rutile hafnia, (001) biaxial strain, ε = +2% by PET-MAD-S 1.6+D3(BJ) (machine-learned potential) → cell volume per atom 12.8 A^3/atom; vs experiment: unstrained HfO2 (P21/c): volume 11.53 Å³/atom (diffraction)
niobium ditelluride, two-dimensional (2D) nanosheet by DFT (PBE) → N(E) within ~0.2 eV of E_F 1.032 states/eV per atom
O6Pb2SnTi (No. 99) by DFT (PBE) → direction-averaged hole mass m_h (harmonic mean) 0.635 m₀, structural energy difference relative to the P4/mmm form -36.96 meV atom⁻¹
alpha-Ga2O3 (R-3c) by DFT (PBEsol) → cell volume per atom 9.7 A^3/atom; vs experiment: Ga2O3 (C2/m): volume 10.44 Å³/atom (273 K, diffraction)
Mo2W3 (No. 69), (001) biaxial strain, ε = +2% by DFT (PBE) → cell volume per atom 16.4 A^3/atom
AgLa2Sb4Zn (No. 115), (001)-plane biaxial strain: -3%, cell clamped out of plane by PET-OMAD-S (machine-learned potential) → strain energy per atom 23.50 meV atom⁻¹, mean in-plane stress (negative in compression) -5.496 GPa
silver(I) iodide (No. 216), (001) biaxial strain, ε = +3% by DFT (PBE) → calculated E_g^dir 1.277 eV; vs experiment: unstrained AgI (zincblende, F-43m): band gap 2.8 eV
titanium monoselenide (No. 194), (0001) biaxial strain, ε = -2.4% by r2SCAN+rVV10 → N(E) within ~0.2 eV of E_F 0.478 states/eV per atom, strain energy per atom 11.93 meV atom⁻¹, mean in-plane stress (negative in compression) -4.939 GPa
indium(III) sulfide (No. 166) by r2SCAN meta-GGA → calculated E_g^dir 1.409 eV; vs experiment: In2S3 (β, I41/amd): smallest direct gap 2.03 eV (300 K, optical)
MoS8TaW2 (No. 156) by DFT-LDA → calculated band gap 0.00 eV
CuPt-ordered AsIn2P (No. 160) by r2SCAN meta-GGA → cell volume per atom 27.1 A^3/atom
Mo3N2W (No. 8), (001) biaxial strain, ε = -3% by DFT (PBE) → cell volume per atom 11.9 A^3/atom
Co3PdSi4 (No. 146), (10-10) biaxial strain, ε = +1% by DFT (PBEsol) → cell volume per atom 11.5 A^3/atom
CoFe3Mn3 (No. 8), (100) biaxial strain, ε = -0.5% by MACE-MPA-0 (machine-learned potential) → cell volume per atom 10.7 A^3/atom
AlCuRh (No. 156) by MACE-MPA-0 (machine-learned potential) → ΔH_f -0.29 eV atom⁻¹
AlGa2InO6 (No. 146), (0001)-plane biaxial strain: +2.4%, cell clamped out of plane by DFT-LDA → calculated band gap 2.13 eV
GaN3Sc2 (No. 156) by MACE-MPA-0 (machine-learned potential) → cell volume per atom 12.8 A^3/atom
S7SeSn2Zr2 (No. 156), external pressure of 0.5 GPa by r2SCAN+D3(BJ) → direction-averaged hole mass m_h (harmonic mean) 0.338 m₀
chalcopyrite cadmium tin arsenide by DFT (PBEsol) → cell volume per atom 28.0 A^3/atom
Co9Si4Tm (No. 140) by DFT (PBE) → length of lattice vector a 7.677 Å, lattice parameter c 11.41 Å
Zr3PtS8 (R-3m), -3% biaxial strain in the (11-20) plane, other dimensions held by GFN1-xTB (tight binding) (remark: doubtful) → CBM effective mass 0.74 m₀
S4SnV (No. 10), (100) biaxial strain, ε = +1.5% by PBE+D3(BJ) → length of lattice vector a 5.340 Å, unit-cell parameter b 3.498 Å, lattice parameter c 6.361 Å, calculated density 4.163 g/cm^3, mean nearest-neighbour distance 2.420 Å, shortest V–neighbor distance in the first coordination shell 2.377 Å
omeiite (As2Os) by RPBE → Hill shear modulus 112.0 GPa, Young's modulus (Voigt–Reuss–Hill average) 268.6 GPa, Poisson's ratio (Voigt–Reuss–Hill average) 0.199, longitudinal sound speed in the polycrystalline material 5.359 km/s, polycrystalline shear wave velocity 3.285 km/s
CdO4Zn3 (No. 215) by HSE06@PBE → calculated E_g^dir 1.952 eV; vs experiment: CdO4Zn3 (alloy, P63mc): band gap 2.46 eV (film, near-band-edge luminescence)